Calculated properties

| compound | symmetry | system | method | result | observed |
|---|---|---|---|---|---|
| RuCu3Al6 | P3m1 | shear strain of +1.2% between the [1-100] and [0001] directions | GAM | DOS within ~0.2 eV of E_F 0.217 states/eV per atom; strain energy E_s 0.507 meV per atom; shear stress 0.878 GPa | - |
| wurtzite-derived Mg2PN3 | - | ε_[010] = -2.4%, uniaxial | GGA-PBEsol | V/N 10.7 Å3/atom | unstrained Mg2PN3 (Cmc21): volume 10.87 Å³/atom (diffraction) |